First-principles data

With PBE+D3(BJ), we obtain for a 2D sheet of Sb2SeTe2 [No. 160] (3L) (remark: doubtful) an E_vac − E_VBM of 5.25 eV.
Calculations on a 2D sheet of Ga4In4Se5S3 with HSE03 yield an electron affinity χ of 4.19 eV.
Experimentally, GeFe2O4 (Fd-3m) has a volume of 10.63 Å³/atom (diffraction). With GGA-PBEsol, we obtain for GeFe2O4 [Fd-3m] a volume per atom of 10.4 Å^3/atom.
When the (110) surface of GaP (F-43m) is measured, the surface energy is 1.9 J/m² (zinc-blende, (110) face). With PET-MAD-S 1.6 (machine-learned potential), we obtain for zinc-blende gallium monophosphide(110) surface [No. 216] (film thickness 7.7 Å) a surface energy per unit area of 0.87 J/m2.
With LDA, we obtain for MoW3S2O6 [No. 8] a conduction-band effective mass of 0.73 m_e.
Calculations on vanadium-site molybdenum (Mo_V) in zinc metavanadate [No. 5] (site fraction 1/8) with GGA-PBE yield a total magnetic moment per cell of 1 μB and a maximum local spin moment of 0.240 μB.
With MACE-MPA-0 (machine-learned potential), we obtain for pyrite-type gold diantimonide(001) surface (film thickness 6.8 Å) a surface energy per unit area of 0.36 J/m2.
Calculations on AlGaSb2(11-20) surface [No. 156] (film thickness 4.4 Å) with SevenNet-l3i5 (machine-learned potential) yield a surface energy per unit area of 0.39 J/m2.
Calculations on AgCuSn [I4/mmm] with GGA-PBEsol yield a computed energy gap of 0.00 eV.
Calculations on CdHgZn4Te6 [P3m1] with PBE0@PBE yield a computed largest gap near EF of 1.657 eV and a computed E_LUMO − E_HOMO of 1.657 eV.
Calculations on TiHf2C3 [No. 139] with GGA-PBEsol yield a volume per atom of 11.5 Å^3/atom.
Calculations on Al3In2As4Sb [No. 160] with PET-MAD-S 1.6 (machine-learned potential) yield a ΔEf of -0.43 eV per atom.
Calculations on Mo4W(010) surface [No. 69] (film thickness 6.7 Å) with GGA-PBEsol yield a work function of 4.85 eV.
As measured, PtSi (Pnma) has a volume of 14.95 Å³/atom (diffraction). With GGA-PBE, we obtain for orthorhombic platinum monosilicide [No. 62] a volume per atom of 15.4 Å^3/atom.
With PBE+D3(BJ), we obtain for a 2D sheet of WSeTe [No. 62] (2L) a cleaving energy of 0.58 J/m2.
With HSE, we obtain for K2MgH4 [I4/mmm] (under +3.6% of biaxial strain in the (001) plane) a computed largest gap near EF of 4.453 eV and a computed E_LUMO − E_HOMO of 4.453 eV.
With optB88-vdW, we obtain for neutral fluorine at an interstitial site (F_i) in boron nitride [No. 187] (supercell of 36 atoms) a total magnetic moment per cell of 0.955 μB and a maximum local spin moment of 0.083 μB.
Calculations on a neutral antimony-site vacancy (V_Sb) (next to 3 Al and 1 In) in Al2InSb2As [No. 156] (supercell of 24 atoms) with PBE0 (remark: doubtful) yield a total magnetic moment per cell of 0.500 μB and a maximum local spin moment of 0.035 μB.
Calculations on Sb2Sn2O7 [Fd-3m] with revPBE+D3(BJ) yield a computed energy gap of 2.12 eV.
With SCAN, we obtain for a sheet of SnGeSe4 an E_vac − E_VBM of 5.99 eV.
Calculations on a 2D sheet of boron monophosphide [No. 187] (1 monolayer) with LDA yield a cleaving energy of 0.17 J/m2.
Calculations on Sr4SeS3 [Pm-3m] with LDA yield a directionally averaged hole effective mass (harmonic mean) of 0.436 m_e, a shear modulus (VRH average) of 35.40 GPa, a Hill-averaged Young's modulus of 87.72 GPa, a highest Γ-point phonon frequency of the simulation cell of 208.2 1/cm, a ΔE_mix vs. Fm-3m SrSe and Fm-3m SrS of 11.15 meV per atom and a polycrystalline Poisson's ratio ν (Hill average) of 0.239.
Calculations on the (10-10) surface of ZrN [P63/mmc] (8.2 Å film) with GGA-PBEsol yield an electronic density of states near the Fermi level (within about 0.2 eV) of 0.383 states/eV per atom.
Experimentally, SnO2 (rutile, P42/mnm) has a band gap of 3.7 eV (0 K). With PBE+D3(BJ), we obtain for anatase-type SnO2 [I41/amd] a computed direct band gap of 2.209 eV.
Calculations on zinc-blende gallium monoarsenide(110) surface (film thickness 4.0 Å) with GGA-PBEsol yield an average nearest-neighbor distance ⟨dNN⟩ of 2.410 Å, a slab thickness between the outermost nuclei of 2.523 Å and a shortest nearest-neighbor distance of 2.410 Å.
Calculations on rutile vanadium(IV) oxide(001) surface [No. 136] (film thickness 7.1 Å) with GGA-PBE yield an electronic density of states near the Fermi level (within about 0.2 eV) of 0.449 states/eV per atom, a spin polarization near the Fermi level of 95.06 % and a maximum local spin moment of 0.782 μB.
Calculations on the (0001) surface of hexagonal Na3Bi [P63/mmc] (9.6 Å film) with HSE yield an E_vac − E_VBM of 3.07 eV.
With PBE+D3(BJ), we obtain for selenium-site arsenic (As_Se) in ZnCd3Se4 [No. 215] (site fraction 1/16) (remark: doubtful: it includes the strain energy of another functional's geometry) a substitution energy E_sub of 2.05 eV.
With GGA-PBEsol, we obtain for Cu3Au-type Ir3V(111) surface (film thickness 4.4 Å) an electronic density of states near the Fermi level (within about 0.2 eV) of 1.256 states/eV per atom.
With optB88-vdW, we obtain for SnGe4C [No. 156] an electronic density of states near the Fermi level (within about 0.2 eV) of 0.165 states/eV per atom.
Calculations on the (11-20) surface of Ga2AlPAs2 [P3m1] (4.0 Å film) with GGA-PBE yield an E_vac − E_VBM of 5.46 eV.
With SevenNet-0 (machine-learned potential), we obtain for AgTi(100) surface [No. 129] (film thickness 4.3 Å) a surface energy per unit area of 1.45 J/m2.